DFT results

With r²SCAN, we obtain for PrTiO3 (praseodymium titanium oxide) (Pnma, no. 62) a volume of 12.3 Å³/atom. Calculations on Cu3Cd2Ga (P4132) with r²SCAN yield a volume of 14.8 Å³/atom. Calculations on ZrN (zirconium nitride) (P63/mmc, no. 194) with r²SCAN yield a volume of 12.1 Å³/atom. Experiment gives ZrN (Fm-3m) a volume of 11.99 Å³/atom (diffraction). Calculations on Ti16Ge8O47Se (Pm, no. 6) with HSE yield a volume of 19.6 Å³/atom. With r²SCAN, we obtain for NiZn3 (P63cm) a volume of 13.4 Å³/atom. With r2SCAN+rVV10, we obtain for NbMo3O11 (niobium molybdenum oxide) (P21/c, no. 14) a volume of 14.7 Å³/atom. With r²SCAN, we obtain for Nb4C5 (niobium carbide) (P4/mmm, no. 123) a volume of 11.1 Å³/atom. With r²SCAN, we obtain for PbPr2PdO7 (Imma) a volume of 13.9 Å³/atom. With r2SCAN+rVV10, we obtain for Ba2CuSi3 (barium copper silicide) (P6/mmm, no. 191) a volume of 24.9 Å³/atom. With r²SCAN, we obtain for InV2O4 (indium vanadium oxide) (I41/amd, no. 141) a volume of 11.7 Å³/atom. Calculations on Hf2Zr2TiC3N2 (C2/m, no. 12) with r²SCAN yield a volume of 11.9 Å³/atom. Calculations on Zr2WRe3 intermetallic (R-3, no. 148) with r²SCAN yield a volume of 17.6 Å³/atom. With r²SCAN, we obtain for SrYScHf2N5 (P63mc, no. 186) a volume of 13.1 Å³/atom. Calculations on ThSnNTe2 (P4/nmm, no. 129) with r2SCAN+rVV10 yield a volume of 26.2 Å³/atom. With r²SCAN, we obtain for NaSc7Ta4WC9F6 (Cm) a volume of 12.8 Å³/atom. With r²SCAN, we obtain for TlMg4Te30O65 (P1, no. 1) a volume of 14.8 Å³/atom. With r2SCAN+rVV10, we obtain for ZnBe3Te4 (zinc beryllium telluride) (I-42m, no. 121) a volume of 23.7 Å³/atom. With HSE, we obtain for In2O3 (indium oxide) (R-3, no. 148) a volume of 13.1 Å³/atom. As measured, In2O3 (R-3c) has a volume of 12.61 Å³/atom (diffraction). With r²SCAN, we obtain for NbS2 (niobium sulfide) (I4/mcm, no. 140) a volume of 23.4 Å³/atom. Calculations on BaCaGaSbO6 (R3, no. 146) with r2SCAN+rVV10 yield a volume of 12.3 Å³/atom. Calculations on SiSe2 (P21/c, no. 14) with r2SCAN+D4 yield a volume of 26.9 Å³/atom. Measurements on SiSe2 (Ibam) find a volume of 28.28 Å³/atom (diffraction). With r²SCAN, we obtain for Cr3Si4 (chromium silicide) (I4/mmm, no. 139) a volume of 11.6 Å³/atom. With r2SCAN+rVV10, we obtain for Li3BiO4 (lithium bismuth oxide) (P2/c, no. 13) a volume of 10.1 Å³/atom. With r²SCAN, we obtain for Zr8Ru7OsTe8 (zirconium ruthenium osmium telluride) (F-43m, no. 216) a volume of 20.8 Å³/atom. Calculations on Be4AlC2N (P3m1, no. 156) with r²SCAN yield a volume of 7.7 Å³/atom. With vdW-DF3-opt2, we obtain for WS2 (P-62c) a volume of 18.6 Å³/atom. Experiment gives WS2 (R3m) a volume of 17.74 Å³/atom (diffraction). Calculations on Zn8Ge6IrSbO24 (P-1) with r2SCANh yield a volume of 9.5 Å³/atom. Calculations on SnMoO4 (tin molybdenum oxide) (P213, no. 198) with r²SCAN yield a volume of 16.4 Å³/atom. Calculations on Sr2La2Cu2CoO10 (I4/mmm, no. 139) with r²SCAN yield a volume of 12.0 Å³/atom. Calculations on BeSi30N40 (Pm, no. 6) with r²SCAN yield a volume of 10.3 Å³/atom. Calculations on Mo3CoGe8 (molybdenum cobalt germanide) (C2/m, no. 12) with r²SCAN yield a volume of 14.9 Å³/atom. With HSE06+D3, we obtain for HgGa2S4 (I-4) a volume of 21.8 Å³/atom. As measured, HgGa2S4 (I-4) has a volume of 22.21 Å³/atom (diffraction).